Calculated properties

We ran PBE on a Nb_Sn^× center in Nb6PbSn (Pm-3) (vs. pure elements, 32 atoms/cell) and found that its formation enthalpy is 0.17 eV.
We ran HSE06@PBE on a (100) slab of Cs2PdI6 (I4/mmm) (thickness t = 13.8 Å) and found that its calculated bandgap energy is 1.47 eV.
We ran LDA on a (100) slab of CaNi2As2 (I4/mmm) (thickness t = 6.2 Å) and found that its surface energy γ is 1.34 J/m^2.
We ran PET-OMAD-S (machine-learned potential) on LaS (I4/mmm) and found that its Γ-point frequency of the computational cell's topmost phonon branch is 236.2 cm⁻¹.
When a (110) slab of Ba2S3 (I4_1md) (thickness t = 8.3 Å) is calculated with LDA, the electron affinity (EA) is 2.60 eV.
When ZrSiO4 (I41/amd) is measured, the volume is 10.86 Å³/atom (diffraction). We ran LDA on ZrSiO4 (P2) and found that its average volume per atom is 16.1 Å^3/atom.
When a free-standing 2D crystal of ordered Sb2Se0.5Te2.5 (P2/m) (1-layer slab) is calculated with PBE+D3(BJ), the valence band maximum below the vacuum level is 4.87 eV.
When a (11-20) slab of BaSrZnAs2 (P3m1) (thickness t = 6.6 Å) is calculated with PBEsol, the surface energy γ is 0.46 J/m^2.
When HfNbC2 (P4/mmm) is calculated with PBE, the ΔH_f is -0.82 eV/atom.
When a (10-10) film of MoC (about 8 Å thick) is calculated with PBE, the E_vac − E_F is 4.76 eV.
When a (010) slab of ordered Hf0.5Zr0.5O2 (about 10 Å thick, orientation given in the ordered crystal's axes, with sulfur in place of the outermost oxygen) is calculated with PBEsol, the valence band maximum below the vacuum level is 6.98 eV.
We ran MACE-MPA-0+D3(BJ) (machine-learned potential) on β-InSe (P6_3/mmc) and found that its average volume per atom is 30.4 Å^3/atom.
We ran HSE06 on ordered Mg0.5Cd0.5Cl2 (C2/m) and found that its calculated smallest valence-to-conduction band gap at the same k-point is 5.544 eV.
When ordered Si0.625Ge0.375 (P-43m) is calculated with PBE, the average volume per atom is 21.5 Å^3/atom.
We ran SevenNet-l3i5 (machine-learned potential) on MgZn2O3 (Cm) and found that its ΔH_f is -1.83 eV/atom.
When a (110) slab of ThSi2-type BaGe2 (thickness t = 10.0 Å) is calculated with PW91, the E_vac − E_F is 3.22 eV.